Simulation summary

rev-vdW-DF2 predicts that ZnS in #194 has a calculated band gap of 0.3 eV. When ZnS (β, F-43m) is measured, the band gap is 3.6 eV (0 K).

PBEsol predicts that TiSi4C5 in #160 has a calculated smallest valence-to-conduction band gap at the same k-point of 1.421 eV.

LDA predicts that RbKS3 in Cmc21 (-3% uniaxial strain along [001]) has a volume per atom of 25 A^3/atom.

PBE gives CdSnSeTe in #156 a min. optical phonon freq. at Γ (imag. as negative) of 41.89 cm-1.

PBE gives antiperovskite Sr3SnO in Pm-3m (-1% uniaxial strain along [110]) a ΔE vs. the undeformed cell of 0.750 meV per atom and a σ_uniaxial (tensile > 0) of -0.843 GPa.

LDA gives RbBr in #221 (+2.25% shear strain between [001] and [110]) (remark: without LO-TO splitting) a highest Γ-point phonon frequency of 96 cm-1. Measurements on RbBr (Fm-3m) find a highest zone-centre phonon of 88 cm⁻¹ (film, far-infrared transmission).

MACE-MPA-0 (machine-learned potential) gives Pb5Hf4ZrO15 in #35 (+2% biaxial strain in the (001) plane) a ΔE vs. the undeformed cell of 8.256 meV per atom and an average in-plane stress (tensile positive) of 4.310 GPa.

PBEsol predicts that SnSiC2 in #160 (+2.4% biaxial strain in the (0001) plane) has a volume per atom of 14 A^3/atom.

PBE gives Ruddlesden–Popper Li2SrNb2O7 in #139 (+2% biaxial strain in the (001) plane) a calculated band gap of 1.5 eV.

LAK predicts that a 2D form of BiSc5Se2Te7 (remark: doubtful) has an E_vac − E_CBM of 4.8 eV.

r²SCAN+D3(BJ) gives Mg3Bi2S2Cl8 in #12 a calculated band gap of 2.3 eV.

optB88-vdW predicts that a 2D form of Ga6TeSe2S3 (remark: doubtful) has an E_vac − E_CBM of 4.1 eV.

PBE predicts that tetragonal CaTiO3 in I4/mcm (+1.2% biaxial strain in the (001) plane) has a ΔE vs. the undeformed cell of 2.765 meV per atom and an average in-plane stress (tensile positive) of 3.433 GPa.

PBE+D3(BJ) gives Mo2Se3Te in #156 (+1.5% biaxial strain in the (0001) plane, other dimensions held) (remark: doubtful) an average electron effective mass of 0.71 m_0.

HSE06@PBE predicts that AlGaAsP in #25 (+1.2% biaxial strain in the (010) plane) has a calculated band gap of 2.1 eV.

AM05 gives matlockite (PbFCl) in #129 a bulk modulus K of 57 GPa.

PBEsol gives MgTiO3 in #167 a calculated band gap of 2.4 eV. Experimentally, MgTiO3 (R-3) has a band gap of 3.7 eV (298 K).

PBE gives BiGa3N4 in #6 a density of 7.170 g/cm3, a mean NN distance of 2.003 Å, an a of 5.593 Å, a cell parameter along the b axis of 3.315 Å, a unit-cell edge length c of 5.934 Å and a conventional unit-cell parameter β of 93.41 deg.

PET-OMat-S (machine-learned potential) gives RuCoPtSi6 in #156 a second-order elastic constant C44 of 49.59 GPa, a Poisson's ratio ν_H in the Hill approximation of 0.384, a longitudinal sound velocity v_l (polycrystalline) of 5.651 km/s, a polycrystalline shear wave velocity of 2.452 km/s and a Debye temperature Θ_D from the average sound velocity of 336.1 K.

HSE06 predicts that hexagonal Li3Sb has a calculated smallest valence-to-conduction band gap at the same k-point of 2.506 eV. Experiment gives Li3Sb (Fm-3m) a smallest direct gap of 3.1 eV (film, optical).

CHGNet 0.3.0+D3(BJ) (machine-learned potential) gives Mo2TeS3 in #8 (+2% uniaxial strain along [001]) a volume per atom of 19 A^3/atom.

PBEsol gives CsLaSn2S6 in #123 a volume per atom of 25 A^3/atom.

optB86b-vdW predicts that TiSnS4 in #164 (+2.4% biaxial strain in the (0001) plane) has a calculated band gap of 0.3 eV.

HSEsol gives SrBiSbO6 in #149 (at 10 GPa) a calculated smallest valence-to-conduction band gap at the same k-point of 3.608 eV.